When Ba3GeS5 [Pnma] (on the r2SCAN+rVV10 structure) is calculated with DD-RSH-CAM with spin-orbit coupling, the calculated E_g (direct) is 3.98 eV. Experimentally, Ba3GeS5 (Pnma) has a band gap of 3.0 eV (orthorhombic, single crystal).

When gamma-CuI [F-43m] is calculated with r2SCAN+D4, the calculated E_g (direct) is 1.71 eV. In experiments on it, the band gap is 2.95 eV (sphalerite, 298 K, direct).

We ran DFT-LDA on Zn2Te3O8 [C2/c] and found that its calculated E_g (direct) is 3.14 eV.

We ran PBE0 on calcium diiodide (CaI2) [#164] and found that its calculated E_g (direct) is 6.10 eV.

When pyrochlore Sn2Ta2O7 (at the r²SCAN equilibrium geometry) is calculated with HSE06 hybrid DFT, the calculated E_g (direct) is 2.46 eV.

We ran r2SCAN+rVV10 on Ag2In2GeSe6 [#9] and found that its calculated E_g (direct) is 0.77 eV. Experimentally, it has a band gap of 1.55 eV (300 K, optical absorption edge).

We ran r2SCANh on alpha-tin(II) sulfide [#62] and found that its calculated E_g (direct) is 1.95 eV. Experimentally, it has a smallest direct gap of 1.3 eV (orthorhombic).

We ran r2SCANh on LiBaB9O15 [#167] and found that its calculated E_g (direct) is 7.11 eV.

We ran r2SCAN meta-GGA on CaWO4 [I41/a] and found that its calculated E_g (direct) is 4.58 eV.

We ran GLLB-SC on AsSeI [#14] (geometry optimized at the r²SCAN+rVV10 level) and found that its calculated E_g (direct) is 2.33 eV.

When K2EuSiSe5 [#14] is calculated with r2SCAN0, the calculated E_g (direct) is 3.32 eV. When it is measured, the band gap is 2.0 eV (monoclinic).

When α-CoI2 [P-3m1] (on the r2SCAN+U+rVV10 structure) is calculated with CAM-B3LYP, the calculated E_g (direct) is 5.49 eV.